Calculated properties

Formula & Symmetry & Case & Theory & Remark & Result & observed \\
\hline
Ba$_2$SrHf$_3$O$_9$ & P2/m, No. 10 & neutral Ba-site vacancy, 30-atom supercell, referenced to the pure elements & PBEsol & - & ΔE$_f$ 8.76 eV & - \\
ordered Sn$_{0.5}$Ge$_{0.5}$O$_2$ & Cmmm, No. 65 & (100)-oriented surface, 12.9-Å-thick slab & LDA & - & ionization energy 8.19 eV & - \\
3R-MoS$_2$ & - & 2D slab, 5-layer stack & PBE+D3(BJ) & doubtful & ionization energy 4.97 eV & MoS2 (2H monolayer, P63/mmc): ionisation energy 6.02 eV (monolayer, UPS) \\
ordered Si$_{0.5}$Ge$_{0.5}$C & - & 2D slab & GFN1-xTB (tight binding) & doubtful: the cell and its end members may not have kept one structure & ΔE$_{mix}$ vs. isostructural 2D SiC and 2D GeC -33.70 meV/atom & - \\
Al$_3$InBP$_5$ & Cm, No. 8 & - & r²SCAN & - & average distance between In and its 4 nearest neighbours 2.515 Å; average distance between Al and its 4 nearest neighbours 2.359 Å & - \\
β-Si3N4 & P63/m & (0001) surface, 5.8 Å film & PET-MAD-S 1.6+D3(BJ) (machine-learned potential) & - & E$_{surf}$ 3.12 J m⁻² & Si3N4 (phase not stated): mean surface energy 1.8 J/m² (clean powder) \\
Ga$_4$Al$_2$P$_3$Sb$_3$ & Cm, No. 8 & - & MACE-MPA-0 (machine-learned potential) & - & G$_{VRH}$ 33.22 GPa; isotropic Young's modulus in the Voigt–Reuss–Hill (VRH) scheme 85.52 GPa; ω$_{max}$(Γ) of the simulation cell 391.2 cm⁻¹; isotropic Poisson ratio (VRH) 0.287; empirical-model Hv 5.016 GPa; longitudinal acoustic velocity (polycrystalline average) 5.049 km s⁻¹ & - \\
LuF$_3$ & P$\bar{3}$m1, No. 164 & (10$\bar{1}$0)-oriented surface, 13.4-Å-thick slab & PBE & - & ionization energy 8.96 eV & - \\
SrPb & Cmcm, No. 63 & (010)-oriented surface, 18.3-Å-thick slab & PBEsol & - & electronic density of states near the Fermi level (within about 0.2 eV) 0.423 states/eV per atom & - \\
SiGe7 & P-43m & - & Tersoff (force field) & - & volume 22.3 Å3/atom & - \\
TiSb$_2$ & I4/mcm, No. 140 & - & LDA & - & electronic density of states near the Fermi level (within about 0.2 eV) 0.318 states/eV per atom & - \\
NiTeSe & P3m1, No. 156 & neutral H interstitial defect, supercell of 27 atoms & r2SCAN+D3(BJ) & - & electronic density of states near the Fermi level (within about 0.4 eV) 0.442 states/eV per atom & - \\
CdHg$_2$SeTe$_2$ & P3m1, No. 156 & neutral antisite Se on the Te sublattice (next to 1 Cd and 3 Hg), supercell of 24 atoms & r²SCAN & - & average outward relaxation of the first-neighbor shell around the defect -0.116 Å; greatest distance moved by any host atom 0.157 Å & - \\
ordered WS$_{0.5}$Se$_{1.5}$ & C2/m, No. 12 & 2D slab, 2-layer stack & GLLB-SC & doubtful & hole effective mass (harmonic mean over directions) 1.254 m_e & - \\
BeZnO2 & I-42d & - & LDA & - & computed maximum bandgap in the neighbourhood of the Fermi energy 2.619 eV; computed HOMO-LUMO gap 2.619 eV & - \\
MoN & P63/mmc & neutral Mo vacancy (site 1 of 2), 32-atom cell & PBEsol & - & average outward relaxation of the first-neighbor shell around the defect 0.027 Å; greatest distance moved by any host atom 0.166 Å & - \\
chalcopyrite LiInTe2 & I-42d & (110) surface, 11.5 Å film & PBE & - & E$_{surf}$ 0.28 J m⁻² & - \\
Mg$_2$CdZnO$_4$ & R$\bar{3}$m, No. 166 & - & SevenNet-0 (machine-learned potential) & - & G$_{VRH}$ 58.26 GPa; isotropic Young's modulus in the Voigt–Reuss–Hill (VRH) scheme 155.2 GPa; second-order elastic constant C$_{11}$ 245.1 GPa; second-order elastic constant C$_{12}$ 114.8 GPa; second-order elastic constant C$_{13}$ 100.0 GPa; second-order elastic constant C$_{33}$ 263.2 GPa & - \\
zinc-blende CdO & - & (110)-oriented surface, 3.6-Å-thick slab & PBE+D3 & - & electron affinity χ 4.48 eV & - \\
Cd$_6$Hg$_2$MgZnTe$_{10}$ & Pm, No. 6 & - & PBE & - & average distance between Zn and its 4 nearest neighbours 2.734 Å; average distance between Mg and its 4 nearest neighbours 2.843 Å & - \\
CrB-type YSi & - & (100)-oriented surface, 4.3-Å-thick slab & PBE & - & E$_{surf}$ 1.55 J m⁻² & - \\
Zn$_3$Si$_2$GeN$_6$ & P31m, No. 157 & In incorporated on the Si sublattice, 1/6 substitution & PET-OMat-S (machine-learned potential) & - & substitutional energy 2.56 eV & - \\
Ni$_2$Cu$_3$Al$_5$ & Cm, No. 8 & - & r²SCAN & - & E$_{form}$ -0.39 eV/atom & - \\
NaCl-type YS & - & neutral N interstitial defect, 32-atom supercell, Y-rich conditions & LDA & doubtful: it includes the strain energy of another functional's geometry & ΔE$_f$ -1.14 eV & - \\